Calculated properties

CaGeP$_2$ (#122) / HSE06 / calculated VBM–CBM gap 1.51 eV
Ra$_2$YPaO$_6$ (#225) / r2SCAN / DOS effective mass of electrons m$_{de}$ 36.40 mₑ / energy separation to the next conduction band at the CBM 0.82 eV / hole DOS mass 13.39 mₑ / lowest hole effective mass in any crystal direction 1.17 mₑ / m$_h$* along the heaviest direction 1.17 mₑ / splitting between the top two valence bands at the VBM 0.00 eV
CsCaP (P4/nmm) / HSE06 / calculated min. direct gap 2.62 eV
cubic CsClO4 (F-43m) / r2SCAN / cell volume per atom 20.5 Å^3/atom; vs experiment: volume = 21.01 Å³/atom (diffraction)
Na$_2$BiCuBr$_6$ (#146) / r²SCAN+rVV10 / magnetic moment per atom 0.00 μB/atom
HfO$_2$ (#60) / r2SCAN / magnetic moment per atom 0.00 μB/atom
Nowotny–Juza LiZnN / the Wannier-Mott model (on r²SCAN's masses and permittivity) / Wannier exciton Bohr radius a$_X$ 35.5 angstrom / Wannier–Mott exciton Rydberg energy Ry* 0.031 eV
Na$_5$Hg$_3$ (#193) / r²SCAN, for the best-conducting or the mean polarisation / lowest plasmon energy ħω_p (highest-conductivity or averaged polarization) 7.13 eV
Ba2SrHg2 (I4/mmm) / r²SCAN+rVV10 / magnetic moment per atom 0.00 μB/atom
Li$_2$MgF$_4$ (#55) / r2SCAN / mass per unit volume 2.79 g/cc / signed distance to the hull of all other phases (positive above) 32 meV per atom / atomisation energy per atom 4.62 eV atom⁻¹
KGa3 (I-4m2), gap: HSE06, wavelength: 1550, thickness: 500 / r²SCAN with independent particles and HSE06's gap / difference in optical absorption threshold between polarizations 0.13 eV / high-frequency dielectric constant ε$_∞$ in the independent-particle approximation 24.87
AcP (#225) / r²SCAN+rVV10 / cell volume per atom 31.1 Å^3/atom
B$_2$TeSe$_4$ (#87) / r²SCAN, of the electrons alone, at long wavelengths / refractive index anisotropy (Δn) 0.688 / index of refraction (n) 3.132
LaTh3 (Pm-3m) / r²SCAN+rVV10 / cell volume per atom 31.9 Å^3/atom
K$_3$PdH$_3$ (#127) / r²SCAN+rVV10 / formation energy -0.29 eV atom⁻¹
Ta$_2$AuBe$_2$ (#71) / r2SCAN / cell volume per atom 13.5 Å^3/atom
SrB$_2$O$_4$ (#148) / r²SCAN+rVV10 / magnetic moment per atom 0.00 μB/atom
Ga3O3(PO4) (R3m) / r2SCAN / high-frequency dielectric constant ε$_∞$ 3.21 / min. optical phonon freq. (Γ point) 70 cm^-1 / highest zone-centre phonon wavenumber with the longitudinal-optical (LO) correction 1207 cm^-1
SmMn$_3$Sb$_3$ (#63) / r2SCAN (remark: 4f moments left out) / magnetic moment per atom 0.00 μB/atom
LuPaO$_4$ (#141), temperature: 300 / Boltzmann equation in r²SCAN / average lattice thermal conductivity at 300 K (r2SCAN) 9.3 W/(m K)
Ba$_2$Mo$_3$As$_3$ (#187) / PBEsol / current spin polarization (I$_{maj}$ − I$_{min}$)/(I$_{maj}$ + I$_{min}$) 0.0 % / ratio of the largest to the intermediate principal plasma frequency 2.6
Cs$_2$TlSbBr$_6$ (#225), temperature: 300, doping: 18 / a constant relaxation time in r²SCAN with spin-orbit coupling / thermoelectric power from the band structure alone at an electron density of 10¹⁸ cm⁻³ and 300 K -276 uV/K / S (CRTA, p = 10¹⁸ cm⁻³, T = 300 K) 246 uV/K
NiCoF6 (P-1) / r²SCAN+U / mass per unit volume 4.25 g/cc
MgHCl (P4/nmm) / r2SCAN / magnetic moment per atom 0.00 μB/atom